First-principles data

With CHGNet 0.3.0+D3(BJ) (machine-learned potential), we obtain for SiO2 (Fd-3m) an atomic volume of 17 Å³ per atom. Measurements on it find a volume of 15.04 Å³/atom (diffraction). With GGA-PBE, we obtain for CdZnS2 (Ima2) (-3% biaxial strain in the (100) plane) an atomic volume of 22 Å³ per atom.